Computed values

| compound | space group | system | functional | remark | result | experiment |
|---|---|---|---|---|---|---|
| Ta4N5(100) | I4/m | - | r2SCAN+rVV10 | - | surface energy 2.25 J m-2 | - |
| Si, doped with 10^19.4 cm⁻³ Ga, grown at 1000 °C | - | - | HSE (25% exact exchange in Si, 33% in Ge) defect energies in mass action | - | log10 p (cm^-3) 19.40 | - |
| RbScTe2 | R-3m | - | HSE06 | - | theoretical lowest direct bandgap 2.27 eV | - |
| Ruddlesden–Popper Sr3Ti2O7 | I4/mmm | - | r²SCAN | - | mean atomic volume 12.9 Å³/atom | volume 12.92 Å³/atom (diffraction) |
| Cd2GeS4(101) | I-42m | - | HSE06, with the vacuum from r2SCAN+rVV10 | - | ionization energy (HSE06) 7.19 eV; HSE06 electron affinity of the most stable surface 3.98 eV | - |
| Nd4O4Se3 | Amm2 | - | r²SCAN | - | ΔH_f -3.04 eV atom⁻¹ | - |
| Pr2ZnGeO6 | R-3 | - | r²SCAN | - | ΔH_f -2.75 eV atom⁻¹ | - |
| Rb3Au3Sb2 | R-3m | (0001) surface | r2SCAN+rVV10 | - | electron affinity E_ea calculated with a semilocal XC functional 1.65 eV; ionisation potential from a semi-local functional 2.92 eV | - |
| La3Y | Pm-3m | - | PBE | - | theoretical density 5.84 g/cc; crystal binding energy relative to isolated atoms 4.21 eV atom⁻¹; total density of states (TDOS) at E_F 1.49 per eV per atom | - |
| ThInPo | I4/mmm | - | r²SCAN | - | ΔH_f -0.78 eV atom⁻¹ | - |
| Ba2Bi | P6_3/mmc | - | PBE | - | theoretical energy gap 0.00 eV | - |
| MoS2 grown at 1000 °C (anion share 1) with As at a doping level of 10^18.35 cm⁻³ | - | - | HSE06 defect energies with mass action | in holes, at the solubility limit | log₁₀ of the upper limit on doping in cm⁻³ 15.39 | - |
| CuGaO2:Mg ([Mg] = 10^20.7 cm⁻³, growth temperature 800 °C, anion share 0.7, Cu share 1) | - | - | r2SCAN | - | log10 p (cm^-3) 19.68; acceptor level E_A 0.452 eV; common logarithm of the compensating charge per cubic centimetre 13.85 | - |
| YAuTl(111) | F-43m | - | r²SCAN | - | surface energy 0.94 J m-2 | - |
| H-LaBO3(100) | - | - | r2SCAN+rVV10 | - | surface energy 0.94 J m-2 | - |
| ZrSeS2 | P2_1/m | - | rev-vdW-DF2 | - | theoretical density 4.53 g/cc; E_hull (compound itself excluded from the hull) -8 meV per atom | - |